When Y2ScPt6Pd3 (C2/m) is calculated with HSE, the volume is 16.7 Å3/atom.
When SnGe5Si2 (Pmm2) is calculated with HISS, the volume is 23.0 Å3/atom.
We ran r²SCAN on NbGe (P6_3/mmc) and found that its volume is 18.1 Å3/atom.
When Ge2O (P-3m1) is calculated with MS2, the volume is 14.0 Å3/atom.
We ran BLYP on LiBSe2 (I-42d) (under 3 GPa) and found that its volume is 17.9 Å3/atom.
We ran GGA-PBEsol on SrPb2SiCl2 (C2/m) (remark: doubtful: it relaxed to a cell whose proportions differ from the given one's by over 8%) and found that its volume is 30.4 Å3/atom.
When BePd2 (I4/mmm) is calculated with HSE, the volume is 12.4 Å3/atom.
When Ni2Al (I4/mmm) is calculated with MACE-MPA-0 (machine-learned potential), the volume is 11.6 Å3/atom.
We ran r²SCAN on Li2PbGeS4 (I-42m) and found that its volume is 20.9 Å3/atom.
We ran HISS on Fe2Co4NiPtB4 (Amm2) and found that its volume is 9.6 Å3/atom.
When MgLi2SiSe4 (I-42m) is calculated with HSE, the volume is 23.4 Å3/atom.
We ran GGA-PBEsol on BaSr3O4 (Cmmm) and found that its volume is 17.8 Å3/atom.
When Be4Se3O (P-43m) (-2% [110] uniaxial strain) is calculated with PET-OMat-S (machine-learned potential), the volume is 14.2 Å3/atom.
We ran GGA-PBEsol on MgO2 (Pa-3) (-3% [001] uniaxial strain) and found that its volume is 9.3 Å3/atom.
When Mg2Zn3O5 (I-4m2) (under 1.5 GPa) is calculated with r²SCAN, the volume is 11.7 Å3/atom.
When MgCd4SeTe4 (R3m) is calculated with GGA-PBEsol, the volume is 32.7 Å3/atom.
When BaAg2Si2 (I4/mmm) ((110) plane strained biaxially by -1%) is calculated with PET-OMat-S (machine-learned potential), the volume is 21.8 Å3/atom.
When LiZnGe (F-43m) is calculated with GGA-PBEsol, the volume is 15.9 Å3/atom. As measured, LiZnGe (P-6m2) has a volume of 16.49 Å³/atom (diffraction).
We ran r²SCAN on PbHfO3 (P2_1/m) and found that its volume is 15.0 Å3/atom. In experiments on PbHfO3 (Pbam), the volume is 13.97 Å³/atom (diffraction).
We ran PBEsol+D3(BJ) on La2Al3Ge (Pmm2) and found that its volume is 22.9 Å3/atom.
When PtNiCuAl3 (Amm2) is calculated with MACE-MPA-0 (machine-learned potential), the volume is 13.6 Å3/atom.
When KRbAg2O4 (Amm2) (under 7.5 GPa) is calculated with GGA-PBEsol, the volume is 15.3 Å3/atom.
When Ti4BO (P2/m) is calculated with GGA-PBEsol, the volume is 12.8 Å3/atom.
When AuGeSb (P3m1) is calculated with PET-OMat-S (machine-learned potential) (remark: doubtful: it relaxed to a cell whose proportions differ from the given one's by over 8%), the volume is 22.7 Å3/atom.
When BaSr3Zn4In4 (Pm) is calculated with BEEF-vdW, the volume is 29.0 Å3/atom.
We ran r²SCAN on Sr6ZrO8 (Fm-3m) and found that its volume is 17.5 Å3/atom.
When Ba3Pb2SnS6 (C2) is calculated with GAM, the volume is 31.9 Å3/atom.
When MoN (P6_3/mmc) is calculated with PET-OMat-S (machine-learned potential), the volume is 10.1 Å3/atom. In experiments on MoN (P63mc), the volume is 10.01 Å³/atom (diffraction).
When MgCd3SeTe3 (Amm2) is calculated with MN15, the volume is 32.6 Å3/atom.
We ran GGA-PBEsol on In4N3As (Pm) and found that its volume is 18.1 Å3/atom.
When ZrTi2NbN4 (P4/mmm) is calculated with SevenNet-0 (machine-learned potential), the volume is 10.8 Å3/atom.
When AgCuIn2Te4 (I-4) (under 1 GPa) is calculated with r²SCAN+SOC, the volume is 31.5 Å3/atom.